NbWMo in Fmm2 | DFT-PBEsol | volume 16.1 Å3/atom
CoNiSbI in P3m1 | PET-OMat-S (machine-learned potential) | volume 19.0 Å3/atom
A15 Nb3Sn in Pm-3n | DFT-PBEsol | volume 18.1 Å3/atom; vs measured: volume = 18.42 Å³/atom (diffraction)
Ag2Al3 in P-3m1 | DFT-r2SCAN | volume 17.7 Å3/atom
Ba3Ti2SnO9 in Cmmm | rigid-ion Morse (force field) | volume 13.2 Å3/atom
Mg2ZnO3 in I4/mmm | rigid-ion Morse (force field) | volume 9.4 Å3/atom
Li2KAgF4 in I-4 | PET-MAD-S 1.6 (machine-learned potential) | volume 13.2 Å3/atom
Ba3Cd2Sb4 in C2/m | PET-OMat-S (machine-learned potential) | volume 36.1 Å3/atom; vs measured: volume = 34.31 Å³/atom (120 K, diffraction)
Ta2VC3 in Immm | DFT (LDA) | volume 10.1 Å3/atom
CaBi2 in Cmcm | PET-MAD-S 1.6 (machine-learned potential) | volume 31.3 Å3/atom; vs measured: volume = 30.82 Å³/atom (diffraction)
SnO2 in P63mc | rev-vdW-DF2 | volume 13.2 Å3/atom; vs measured: SnO2 (P42/mnm): volume = 11.92 Å³/atom (diffraction)
Na3AgO2 in R-3c | MACE-MPA-0 (machine-learned potential) | volume 16.3 Å3/atom; vs measured: Na3AgO2 (Ibam): volume = 14.68 Å³/atom (diffraction)
GaAlS3 in Cc | DFT-r2SCAN | volume 21.9 Å3/atom
cubic ZnSe | Stillinger-Weber (force field) | volume 22.8 Å3/atom; vs measured: volume = 22.55 Å³/atom (diffraction)
La2MgIn9 in P-3m1 | DFT-r2SCAN | volume 26.4 Å3/atom
β-Ge3N4 in P63/m | MACE-MPA-0 (machine-learned potential) | volume 12.7 Å3/atom
Ti6BSi2 in P-62m | MACE-MPA-0 (machine-learned potential) | volume 14.6 Å3/atom; vs measured: volume = 14.86 Å³/atom (diffraction)
Cu4I3Br in P-43m | GFN1-xTB (tight binding) | volume 28.4 Å3/atom
Zn2SSe in Pmc21 | DFT (LDA) | volume 20.6 Å3/atom
In2Ga in I4/mmm | PET-OMAD-S (machine-learned potential) | volume 23.1 Å3/atom
GeHfSiN4 in Pm | PET-OMAD-S (machine-learned potential) | volume 12.9 Å3/atom
SnSiO4 in Pmn21 | SevenNet-0 (machine-learned potential) | volume 10.2 Å3/atom
Be2LaYO5 in Cc | DFT-PBEsol | volume 10.7 Å3/atom
La2ScAlO6 in R-3 | DFT-PBEsol | volume 11.8 Å3/atom
Zr3GeO8 in I-42m | DFT-PBE | volume 11.2 Å3/atom; vs measured: volume = 10.91 Å³/atom (diffraction)
Cu2MnSiS4 in Pmn21 | MACE-MPA-0 (machine-learned potential) | volume 18.8 Å3/atom
Ni2MgSn in Fm-3m | SevenNet-0 (machine-learned potential) | volume 14.6 Å3/atom; vs measured: volume = 14.17 Å³/atom (diffraction)
MnP-type NiGe | DFT-PBE | volume 13.7 Å3/atom; vs measured: volume = 13.40 Å³/atom (diffraction)
MnFe2Co in P4mm | PET-OMat-S (machine-learned potential) | volume 11.4 Å3/atom
PtPdSi in Amm2 | DFT-PBEsol | volume 14.1 Å3/atom
FeAsS in P21/c | CHGNet 0.3.0 (machine-learned potential) | volume 14.5 Å3/atom; vs measured: volume = 14.62 Å³/atom (diffraction)
SrCaPt3O8 in R3m | WC | volume 13.7 Å3/atom